anti-La2O3-type Mg3Sb2 (-1.5% [11-20] uniaxial strain) was studied in PBEsol, where its atomic volume equals 25.7 Å3/atom. In experiments on unstrained Mg3Sb2 (P-3m1), the volume is 26.18 Å³/atom (diffraction).
cubic CdF2 (+0.8% equibiaxial strain in (001)) was studied in PET-OMAD-S (machine-learned potential), where its atomic volume equals 13.2 Å3/atom. In experiments on unstrained CdF2 (Fm-3m), the volume is 13.03 Å³/atom (diffraction).
TaCoCuAl (space group P4mm) was studied in PBE, where its atomic volume equals 13.5 Å3/atom.
Within PET-MAD-S 1.6 (machine-learned potential), LiS2Sc (space group R-3m, #166) (+0.75% [1-100] uniaxial strain) is found to have an atomic volume of 18.0 Å3/atom.
Within vdW-DF, Br2Zn (space group R-3m, #166) is found to have an atomic volume of 27.1 Å3/atom. Experiment gives Br2Zn (I41/acd) a volume of 29.42 Å³/atom (diffraction).
Ti3AlC (space group Pm-3m) was studied in PBEsol, where its atomic volume equals 14.2 Å3/atom.
Within MACE-MPA-0 (machine-learned potential), Pt (space group Fm-3m, #225) (+4.5% [110] uniaxial strain) is found to have an atomic volume of 15.8 Å3/atom. When unstrained Pt (Fm-3m) is measured, the volume is 15.09 Å³/atom (diffraction).
In2Ni3Pd (space group P-6m2, #187) was studied in MACE-MPA-0 (machine-learned potential), where its atomic volume equals 16.7 Å3/atom.
Within PBE+D3(BJ)+SOC, NiAs-type SnCu (space group P63/mmc) is found to have an atomic volume of 18.4 Å3/atom. Measurements on it find a volume of 19.33 Å³/atom (diffraction).
STeZn2 (space group P3m1, #156) was studied in PET-OMAD-S (machine-learned potential), where its atomic volume equals 23.5 Å3/atom.
Within PBEsol, CaPd2As2 (space group I4/mmm) is found to have an atomic volume of 18.6 Å3/atom.
hexagonal B2Nb was studied in r2SCAN, where its atomic volume equals 9.2 Å3/atom.
Ba2InSbO6 (space group Fm-3m) was studied in SevenNet-l3i5 (machine-learned potential), where its atomic volume equals 14.8 Å3/atom.
Within PBEsol, antifluorite Na2O (-1% [001] uniaxial strain) is found to have an atomic volume of 14.1 Å3/atom. As measured, unstrained Na2O (Fm-3m) has a volume of 14.25 Å³/atom (diffraction).
α-LiAlO2 (space group R-3m) (at 1.5 GPa) was studied in PET-MAD-S 1.6 (machine-learned potential), where its atomic volume equals 7.9 Å3/atom. When LiAlO2 (P41212) at ambient pressure is measured, the volume is 10.52 Å³/atom (diffraction).
Within rSCAN, rock-salt CsH (space group Fm-3m) is found to have an atomic volume of 32.2 Å3/atom. In the lab, it shows a volume of 32.40 Å³/atom (diffraction).
Within r2SCAN, AgNb3 (space group Pm-3m, #221) is found to have an atomic volume of 17.7 Å3/atom.
CdSe2Sn (space group P-4m2, #115) was studied in PBEsol, where its atomic volume equals 32.3 Å3/atom.
Within SevenNet-l3i5 (machine-learned potential), antifluorite Mg2Si (-0.75% equibiaxial strain in (001)) is found to have an atomic volume of 21.3 Å3/atom. Experiment gives unstrained Mg2Si (Fm-3m) a volume of 21.22 Å³/atom (diffraction).
Within GFN1-xTB (tight binding), AlAsInP3 (space group P3m1, #156) is found to have an atomic volume of 22.2 Å3/atom.
Al2Ru (space group I4/mmm, #139) was studied in LDA, where its atomic volume equals 13.4 Å3/atom.
Within LDA, InS2Tl-III (space group P63/mmc, #194) is found to have an atomic volume of 22.9 Å3/atom. Experiment gives it a volume of 23.63 Å³/atom (diffraction).
AuSnY (space group P63mc, #186) was studied in PBE, where its atomic volume equals 23.9 Å3/atom. Experiment gives AuSnY (P63mc) a volume of 22.87 Å³/atom (diffraction).
CaCu5-type Cu5La was studied in LDA, where its atomic volume equals 14.6 Å3/atom.